DFT results

formula; symmetry; case; method; remark; result; experiment
monoclinic Al4Se3S2; C2/m; -; r²SCAN; -; V/N 19.6 Å^3/atom; -
CS2; P42/mnm; at 2 GPa; r2SCAN+rVV10; -; electron effective mass 0.86 m₀; -
rhombohedral Pb3CdSe2Te2; R-3m; -; PET-MAD-S 1.6 (machine-learned potential); -; V/N 30.3 Å^3/atom; -
tetragonal Pt8Li; I4/mmm; -; GFN1-xTB (tight binding); -; V/N 15.6 Å^3/atom; -
PdPtAgZn; I4/mmm; -; r²SCAN; -; formation energy per atom -0.36 eV per atom; -
hexagonal Al3O; P6_322; on the lattice of Sc3O; WC; -; N(E) within ~0.2 eV of EF 0.371 states/eV per atom; -
trigonal RbIrS2; P-3m1; -; WC; -; reciprocal of the direction-averaged inverse hole effective mass 0.918 m₀; -
tetragonal MgLi2SiS4; I-42m; -; GGA-PBEsol; -; absorption index k at 193 nm 1.252; -
trigonal RbZnCoH6; P312; -; DFT-LDA; -; "reciprocal of the direction-averaged inverse hole effective mass 1.649 m₀; isotropic shear modulus μ (Hill approximation) 19.21 GPa; aggregate Young's modulus Y (VRH) 50.59 GPa; elastic stiffness c11 98.48 GPa; elastic stiffness c12 41.76 GPa"; -
NiPt3Si8; Pm-3m; -; r²SCAN; -; "optical reflectivity at a wavelength of 589 nm 38.29 %; absorption index k at 193 nm 2.070"; -
hexagonal WSe2 (tungsten diselenide); P-6m2; -1.5% biaxial strain in the (0001) plane; GFN1-xTB (tight binding); doubtful: it relaxed to a cell whose proportions differ from the given one's by over 8%; V/N 18.9 Å^3/atom; unstrained WSe2 (P63/mmc): volume = 20.26 Å³/atom (diffraction)
D019 Ti3In; P6_3/mmc; +0.5% uniaxial strain along [1-100]; SevenNet-l3i5 (machine-learned potential); -; V/N 18.2 Å^3/atom; -
monoclinic HgTl2PbBr4; C2/m; -0.5% biaxial strain in the (100) plane; MVS; -; electron effective mass 0.34 m₀; -
cubic ScCa2TaO6; Fm-3m; -; GGA-PBEsol; without LO-TO splitting; highest optical phonon frequency at Γ 909 cm⁻¹; -
hexagonal ScZrSnN; P-6m2; -; r²SCAN; -; V/N 17.1 Å^3/atom; -
orthorhombic Hf5Pd; Cmmm; -0.5% uniaxial strain along [100]; r²SCAN; -; "N(E) within ~0.2 eV of EF 1.073 states/eV per atom; strain energy per atom 0.181 meV/atom; uniaxial tensile stress (negative in compression) -0.660 GPa"; -